Calculated properties

compound & space group & case & functional & remark & result & expt. \\
\hline
AlVO4 & F-43m & S substituting for O, 1 in 16 & MS0 & - & calculated max. energy gap near EF 2.858 eV; calculated energy gap between occupied and unoccupied states 2.858 eV & - \\
Ti6PtGe2 & P-62m & - & PBEsol & - & density of states within about 0.4 eV of the Fermi energy 0.972 states/eV per atom & - \\
Nb3Mo4 & R3m & neutral Nb vacancy (site 3 of 3), 28-atom cell & r²SCAN & - & density of states within about 0.4 eV of the Fermi energy 0.696 states/eV per atom & - \\
Y3Zn2Ga & P-3m1 & - & r²SCAN & - & volume per atom 22.7 Å^3/atom & - \\
La2ZnCrO6 & R-3 & - & PBEsol+DMFT & - & maximum long-time d-shell magnetic moment in the paramagnetic phase 1.959 μB; maximum instantaneous local moment of a d shell 2.299 μB & - \\
beta-cobalt monoaluminide & - & Pb dopant on an Al site, 1 out of 16 & r²SCAN+SOC & - & density of states within about 0.4 eV of the Fermi energy 0.555 states/eV per atom & - \\
MgYRh & P-62m & (10-10) surface plane, 18.8 Å slab & PET-OMAD-S (machine-learned potential) & - & surface energy per unit area 1.21 J m⁻² & - \\
CdMg3ZnO5 & P1 & - & r²SCAN & - & crystal density 4.357 g/cm3; mean nearest-neighbour (NN) spacing 1.990 Å; a-axis lattice constant 4.675 Å; cell parameter along the b axis 5.689 Å; c lattice constant 5.697 Å; average distance from Zn to its 4 nearest neighbors 1.991 Å & - \\
InSn & Pmmn & (001) surface plane, 13.4 Å slab & r²SCAN & doubtful & workfunction 4.18 eV & - \\
Si6GeSn5 & Cm & Bi substituting for Sn (site 3 of 5), 1 in 15 & HSE06 & - & density of states within about 0.4 eV of the Fermi energy 0.129 states/eV per atom & - \\
Hf5MnSb2 & I4/mcm & (101) surface plane, 4.9 Å slab & PBEsol & - & workfunction 4.07 eV & - \\
Mg4La2PtCu & Amm2 & neutral La vacancy (next to 10 Mg and 3 Pt), 32-atom cell & LAK & - & density of states within about 0.4 eV of the Fermi energy 0.515 states/eV per atom & - \\
BaCaSnP2 & Cmc21 & - & MACE-MPA-0 (machine-learned potential) & - & volume per atom 28.7 Å^3/atom & - \\
cadmium(II) oxide & I4/mcm & Cl dopant on an O site, 1 out of 16 & HSE06 & - & calculated max. energy gap near EF 0.919 eV; calculated energy gap between occupied and unoccupied states 0.000 eV & undoped CdO (Fm-3m): optical gap = 2.5 eV \\
Pd5Zn & P-62m & (10-10) surface, 16.3 Å film & r²SCAN+D3(BJ) & - & density of states within about 0.2 eV of the Fermi energy 1.436 states/eV per atom & - \\
TiMnS4 & P2/m & 2D sheet, 2L & rVV10 & - & workfunction 5.92 eV & - \\
FrPbF3 & R3c & In dopant on a Pb site, 1 out of 6 & DD-r²SCANH & - & calculated energy gap between occupied and unoccupied states 2.532 eV; net spin magnetisation per cell 1 μB; highest spin magnetic moment among all atomic sites 0.501 μB & - \\
La2YSb2 & P4/mbm & (100) surface plane, 12.5 Å slab & PBEsol & - & surface energy per unit area 1.27 J m⁻² & - \\
LaZn3Si & I4mm & (100) surface plane, 8.3 Å slab & PBEsol & - & density of states within about 0.2 eV of the Fermi energy 0.618 states/eV per atom & - \\
Cd5Zn2S6Se & R3m & neutral Zn-on-Cd antisite defect (site 3 of 5), 42-atom supercell, referenced to the pure elements & MACE-MPA-0 (machine-learned potential) & - & energy of formation -0.29 eV & - \\
Ti4CoIr3Ge4 & Pm & - & r²SCAN & - & enthalpy of formation -0.72 eV/atom & - \\
zinc tantalate & P42/mnm & (001) surface plane, 9.2 Å slab & PET-OMat-S (machine-learned potential) & - & surface energy per unit area 1.51 J m⁻² & - \\
Cs2Sb2Al2O7 & P-3m1 & K dopant on a Cs site, 1 out of 6 & r²SCAN & - & substitutional energy 0.08 eV & - \\
C40 niobium disilicide & P6222 & - & r²SCAN & - & calculated band gap 0.00 eV & band gap = 0 eV (a metal, no gap) \\
ScZr2Au6 & C2/m & (100) surface, 8.6 Å film & PBEsol & - & workfunction 3.83 eV & - \\
Bi2STeCl2 & P3m1 & O dopant on a Cl site (site 1 of 2), 1 out of 8 & LDA & doubtful: it includes the strain energy of another functional's geometry & substitutional energy 0.58 eV & - \\
Sr2CaO3 & P-3m1 & (10-10) surface plane, 12.3 Å slab & PBEsol & - & ionization potential (IP) 3.08 eV & - \\
Rb10CuAuO4Te2 & I4/mmm & - & RS-DDH & - & calculated band gap 3.24 eV & - \\
Y3TiGa12 & P4/mmm & neutral N at an interstitial site, 32-atom supercell, referenced to the pure elements & HSE06 & doubtful: it includes the strain energy of another functional's geometry & energy of formation 0.82 eV & - \\
CaMgIn & Pnma & (001) surface plane, 4.4 Å slab & AM05 & doubtful: it includes the strain energy of another functional's geometry & surface energy per unit area 0.84 J m⁻² & - \\
6H-zinc(II) sulfide & - & Rh dopant on a Zn site (site 2 of 3), 1 out of 18 & HSE06 & doubtful: it includes the strain energy of another functional's geometry & substitutional energy 2.07 eV & - \\
VHfNbC3 & P3m1 & neutral vanadium vacancy, 24-atom supercell, referenced to the pure elements & PBEsol & - & energy of formation 6.15 eV & - \\